First-principles data

BaGeAs2O8 [C2/m] (-3% biaxial strain in the (001) plane, other dimensions held) was studied in G0W0+BSE, where its refractive index at λ = 589 nm from the Bethe–Salpeter equation equals 1.814.
Within PBEsol+DMFT, TiTa3Si2 [Fmm2] is found to have a long-time d-shell moment in the paramagnet (maximum over sites) of 0.101 μ_B, a maximum short-time (τ = 0) d-shell moment of 1.609 μ_B and a quasiparticle mass enhancement 1/Z of 1.043.
ZrSn2Te6 [P-31m] was studied in DFT-LDA, where its lowest ω_opt(Γ) (< 0 if imaginary) equals 21.02 cm-1.
Within revM06, cristobalite-type GeO2 [P41212] (-1.5% equibiaxial strain in (100), other strain components zero) is found to have a calculated direct band gap of 7.640 eV. Experiment gives unstrained GeO2 (rutile, P42/mnm) a band gap of 4.68 eV (10 K, optical absorption).
Within r2SCAN meta-GGA, ordered Mg0.4Zn0.6Te [Imm2] is found to have an average volume per atom of 30.6 Å3/atom.
Rb3LuBr4Cl2 [P-1] was studied in r2SCAN meta-GGA, where its mean electronic dielectric constant ε_∞ equals 2.564 and its orientationally averaged refractive index in the long-wavelength limit equals 1.601.
ZrGa2-type TiAl2 (-3% equibiaxial strain in (100), other strain components zero) was studied in DFT (PBEsol), where its electronic density of states near the Fermi level (within about 0.2 eV) equals 0.440 states/eV per atom, its E(ε) − E(0) equals 25.99 meV atom⁻¹ and its mean in-plane stress σ_∥ (positive = tensile) equals -9.564 GPa.
Within r2SCAN meta-GGA, Sr2ZnGa3 [Pmm2] is found to have an electronic density of states near the Fermi level (within about 0.2 eV) of 0.563 states/eV per atom, a Drude ħω_p (rms average over x, y and z) of 4.149 eV and a ρ_0λ averaged over transport directions of 17.31 10⁻¹⁶ Ω m².
Within r2SCAN meta-GGA, Ti4CuInN2 [P-6m2] is found to have an electronic density of states near the Fermi level (within about 0.2 eV) of 0.533 states/eV per atom.
Within DFT (PBEsol), LaLuCo2Si2 [Imma] (remark: doubtful: the cell and its end members may not have kept one structure) is found to have an excess enthalpy over a mechanical mixture of P4/nmm LaCoSi and P4/nmm LuCoSi of 27.67 meV atom⁻¹.
Within HSE06+BSE, RbCsMgBrCl3 [I4mm] (biaxially strained by +3% in the (001) plane) is found to have a lowest direct exciton binding energy of 0.941 eV, a lowest dipole-allowed exciton energy of 4.798 eV and a refractive index at λ = 589 nm from the Bethe–Salpeter equation of 1.801.
Within r2SCAN meta-GGA, Ti2PdCu [P4/mmm] (on the lattice of Sc2PdCu) is found to have a magnetic moment per atom of 0.53 Bohr magnetons per atom.
Na3H2F [Immm] was studied in r2SCAN meta-GGA, where its formation enthalpy equals -1.17 eV/atom.
HfSn2S3Se3 [R3] (with the lattice vectors of TiSn2S3Se3) was studied in r2SCAN+D3(BJ), where its mean nearest-neighbour distance equals 2.572 Å and its ⟨d_NN⟩ (Hf site, 3-fold coordination) equals 2.500 Å.
Within rev-vdW-DF2, InWN3 [P21/m] is found to have a calculated bandgap of 1.17 eV.
Within DFT (PBEsol), LiAgSO4 [I-4] is found to have an electron band mass of 0.61 m_0.
Within DFT (PBEsol), In2PSb [R3m] is found to have a formation enthalpy of -0.09 eV/atom.
Within PET-OMat-S (machine-learned potential), Hf3Te2Se [R32] is found to have an elastic stiffness constant C44 of 111.4 GPa, a Poisson's ratio ν_H in the Hill approximation of 0.246, a polycrystalline longitudinal sound velocity of 4.441 km s⁻¹, an aggregate shear-wave velocity V_S of 2.578 km s⁻¹ and a Debye temperature derived from elastic moduli of 302.6 K.
Li2CdSiS3Te [Cm] was studied in DFT (PBEsol), where its compression modulus equals 40 GPa.
Co2GeS4 [I-42m] (on the lattice of Mn2GeS4) was studied in vdW-DF-cx, where its largest local spin magnetic moment μ_spin equals 1.558 μ_B.
Tl2ICl [Amm2] (-1% biaxial strain in the (001) plane) was studied in DFT-LDA (remark: without LO-TO splitting), where its highest optical phonon frequency at Γ equals 106 cm-1.
Within DFT (PBEsol), vacancy-ordered double perovskite Cs2RuBr6 is found to have an average volume per atom of 32.4 Å3/atom.
Within HSE12s+SOC, Ti2ZnGa3 [R-3m] (with the lattice vectors of Zr2ZnGa3) is found to have a calculated bandgap of 0.00 eV.
Within DFT (PBEsol), MgIr2Ga [P4/mmm] is found to have a formation enthalpy of -0.42 eV/atom.
Within MACE-MPA-0 (machine-learned potential), ordered Ge0.625Si0.375 [Pm] (remark: without LO-TO splitting) is found to have a highest optical phonon frequency at Γ of 333 cm-1.
Zr2PSeS [P2/m] was studied in HSE06+D3(BJ), where its formation enthalpy equals -1.66 eV/atom.
K2Mg2PBi [P4mm] was studied in B3PW91, where its calculated direct band gap equals 1.806 eV.
Within SevenNet-0+D3(BJ) (machine-learned potential), La2Pb2SO3Cl2 [Pm] is found to have a formation enthalpy of -2.17 eV/atom.
Within HSE06 hybrid DFT, ordered Mg0.5Zn0.5Sr [Fm-3m] is found to have an elastic stiffness constant C44 of 17.44 GPa, a Poisson's ratio ν_H in the Hill approximation of 0.230, a polycrystalline longitudinal sound velocity of 3.471 km s⁻¹, an aggregate shear-wave velocity V_S of 2.055 km s⁻¹ and a Debye temperature derived from elastic moduli of 209.1 K.
Within r2SCAN+D3(BJ)-ATM+SOC, Cu3Zn2Al [Cmmm] is found to have an electronic density of states near the Fermi level (within about 0.2 eV) of 0.190 states/eV per atom.
Within PET-MAD-S 1.6 (machine-learned potential), Cd3Hg2S4Te [Imm2] is found to have a lowest ω_opt(Γ) (< 0 if imaginary) of 21.98 cm-1.
PbSi3Ge8 [P1] was studied in HSE06 hybrid DFT, where its average volume per atom equals 23.3 Å3/atom.